## Pt₆MoZn in P4/mmm
r²SCAN results
mean density of states in a window of roughly ±0.2 eV centred on EF: 0.641 states/eV per atom

## ordered Lu₂Te₀.₅S₂.₅ in Pm
GGA-PBEsol results
formation energy: -1.87 eV/atom

## TaTiNi2Ge4 in P4mm, at 10 GPa
HSE results
minimum optical phonon frequency ω_min at the Γ point (imaginary modes negative): 119.2 1/cm

## SrBa₂O₃ in P3̄m1
r²SCAN results
formation energy: -2.81 eV/atom

## RuIr2 in I4/mmm
r²SCAN results
mean density of states in a window of roughly ±0.2 eV centred on EF: 0.800 states/eV per atom
mean magnitude of the group velocity on the Fermi surface: 6.744 10⁵ m/s
ħω_p (directional average): 9.237 eV
bare in-plane plasma frequency ωp,ab: 9.669 eV
ωp ∥ c: 8.307 eV
product of resistivity and electron mean free path, averaged over directions: 4.596 10⁻¹⁶ Ω m²

## PdRh₂Mg₆ in P3̄m1
MACE-MPA-0 (machine-learned potential) results
formation energy: -0.44 eV/atom

## LiNaTeO₄ in I4̄
HSE results
volume: 16.5 Å3/atom

## In₂Al₅As₄Bi₃ in R3m
HISS results
computed Eg: 0.00 eV

## H in P6₃/mmc, under 2 GPa pressure
HSE06+D3 results
remark: doubtful: two programs disagree under rVV10
minimum optical phonon frequency ω_min at the Γ point (imaginary modes negative): -206.2 1/cm

## Ni₆ZrSi₄ in P6̄m2
GGA-PBEsol results
formation energy: -0.75 eV/atom

## MnZrCa₂O₆ in Fm3̄m
GGA-PBEsol results
remark: not the ground state; doubtful
average electron effective mass: 0.63 m₀

## Al₂Au₂SSe₃ in C2
LDA results
computed minimum direct band gap: 1.480 eV

## ordered GaP₀.₂₅As₀.₇₅ in Pmm2
GGA-PBEsol results
volume: 22.0 Å3/atom

## CoInO4 in P21/c
HSE results
volume: 10.2 Å3/atom

## spinel ZnGa2O4 in Fd-3m, +3% uniaxial strain along [110]
GGA-PBEsol results
remark: without LO-TO splitting
top zone-centre optical mode: 671 1/cm
experimental value: unstrained ZnGa2O4 (Fd-3m): highest zone-centre phonon = 714 cm⁻¹ (Raman)

## Pt₃BiIn₆ in Cm
HSE results
remark: doubtful: the cell and its end members may not have kept one structure
mixing energy relative to In₃Bi₂ and In₃Pt₂ in the P3̄m1 structure: 94.35 meV/atom

## alarsite (AlAsO₄), +1.5% (0001) biaxial strain
GGA-PBEsol results
E(ε) − E(0): 1.138 meV/atom
mean in-plane stress σ∥ (positive = tensile): 0.852 GPa

## AgTaWMo in Cmm2
GGA-PBEsol results
minimum optical phonon frequency ω_min at the Γ point (imaginary modes negative): 27.56 1/cm
total EPC strength λ: 0.748
electron mean free path λ (300 K): 5.142 nm

## Be₄PbSSe₄ in I4̄m2
HSE results
density: 4.999 g/cm3
⟨dNN⟩: 2.283 Å
cell parameter a: 3.701 Å
cell length c: 28.68 Å
avg. NN distance at the Pb site (4 neighbors): 2.911 Å

## MgLa4Al in P4/mmm
HSE results
remark: doubtful
mean density of states in a window of roughly ±0.2 eV centred on EF: 0.982 states/eV per atom

## PbMg₂SiAs₄ in I4̄
r²SCAN results
volume: 26.2 Å3/atom

## ZnLiCsTe₂ in P3m1
GGA-PBEsol results
computed minimum direct band gap: 0.784 eV

## CuInLa₂Si₂ in P6̄m2
PET-OMat-S (machine-learned potential) results
GH: 43.50 GPa
VRH Young's modulus: 108.5 GPa
C11: 142.4 GPa
C12: 50.65 GPa
C13: 46.33 GPa
C33: 89.05 GPa

## Al₂CO in I4̄2d
LDA results
remark: doubtful: it includes the strain energy of another functional's geometry
formation energy: -1.39 eV/atom

## MoPt2 in Immm, -0.8% biaxial strain in the (100) plane
r²SCAN results
volume: 15.0 Å3/atom
experimental value: unstrained MoPt2 (Immm): volume = 14.77 Å³/atom (diffraction)

## InIrFeTi in F4̄3m
SOGGA results
volume: 14.4 Å3/atom

## KZn2AlO4 in I-42m
LC-ωPBE results
computed Eg: 9.07 eV

## MnS in I4̄m2
LAK results
largest single-site spin moment (m_max): 4.348 μ_B
experimental value: MnS (α, Fm-3m): ordered moment = 5 μB (for Mn, low temperature, neutron diffraction)

## BaCa₂Te₃ in P3̄m1
GGA-PBEsol results
low-frequency dielectric constant: 12.9

## K2HfF4Br2 in C2/m
GGA-PBEsol results
formation energy: -2.86 eV/atom

## rocksalt NaBr, uniaxial strain ∥ [110]: +2%
LDA+SOC results
reciprocal of the direction-averaged inverse hole effective mass: 0.912 m₀

## InAlSe3 in C2/m
r2SCAN+D3(BJ) results
minimum first-shell distance around Se: 2.336 Å
distance from selenium to the furthest atom in its first coordination sphere: 2.803 Å